Formula & Symmetry & Case & Method & Remark & Calculated VBM–CBM gap [eV] & experimental value \\
\hline
TmTlS2 & R-3m & - & HSE06 & 4f levels left out & 1.8 & - \\
ScSbO3 & Pnma & - & r²SCAN & - & 2.5 & - \\
MgMoO4·H2O & C2/c & - & DD-r2SCANH with spin-orbit coupling & - & 7.7 & - \\
Al3CuZr & P4/mmm & - & r²SCAN & - & 0.0 & - \\
Rh6LaP4 & P-6 & - & r²SCAN & - & 0.0 & - \\
NbAg3S4 & Pmn2_1 & - & r²SCAN & - & 1.4 & - \\
SnMgSr3O6 & R-3c & - & GGA-PBEsol & - & 3.5 & - \\
NiDySb2 & P4/nmm & - & r²SCAN & 4f levels left out & 0.0 & - \\
Rb2PtI6 & Fm-3m & - & HSE06 & - & 1.0 & band gap 1.33 eV (powder) \\
rhombohedral yttrium oxyfluoride & - & - & DD-r2SCANH with spin-orbit coupling & - & 8.2 & band gap 7.2 eV (powder) \\
cristobalite-like boron phosphate & - & - & HSE06 & - & 9.5 & - \\
RbBO2 & R-3c & - & GW (G0W0 from r2SCAN) & - & 7.3 & - \\
rock-salt magnesium oxide & - & - & DD-r2SCANH & - & 8.6 & band gap 7.8 eV (direct) \\
La3AsS3 & Cc & - & HSE06 & - & 1.7 & - \\
BaAu2O4 & Cmmm & - & HSE06 & - & 3.0 & - \\
ZnRa2As2 & Ibam & - & HSE06 & - & 1.2 & - \\
TlRbO2 & R-3m & - & DD-r2SCANH with spin-orbit coupling & - & 2.7 & - \\
lithium ditungstate (Li2W2O7) & I4/mmm & - & HSE06 & - & 2.4 & Li2W2O7 (P-1): optical gap 4.03 eV (powder, absorption onset in UV-Vis diffuse reflectance) \\
Hf2Br6Cl & P-1 & - & HSE06 & - & 1.1 & - \\
Mg2KCsF6 & Fm-3m & - & HSE06 & - & 8.9 & - \\
PtCs2As2 & Cmcm & - & HSE06 & - & 1.5 & - \\
FrSbO3 & Fd-3m & - & HSE06+D3 & - & 1.4 & - \\
PtSrGe3 & I4mm & - & r2SCAN+rVV10 & - & 0.0 & band gap 0 eV (BaNiSn3 type, a metal, no gap) \\
Sc2SiI2 & R-3m & - & HSE06 & - & 0.3 & - \\
Li3Cs4F7 & C2 & - & DD-r2SCANH with spin-orbit coupling & - & 10.2 & - \\
CaAl2Si2-type Mg2BaAs2 & - & - & HSE06 & - & 1.7 & - \\
2H delafossite AlAuO2 & - & start: r²SCAN & GW (G0W0 from r2SCAN) & - & 1.9 & - \\
perovskite mercury titanate & R-3c & - & HSE06 & - & 2.8 & - \\
AgPdSrBa & F-43m & - & r2SCAN+rVV10 & - & 0.0 & - \\
Bi5Cu4S10 & C2/m & - & r²SCAN & - & 0.0 & - \\
SnPbF6 & R-3 & - & r²SCAN & - & 5.7 & - \\
CsCaC3N3 & Fm-3m & - & HSE06 & - & 6.7 & - \\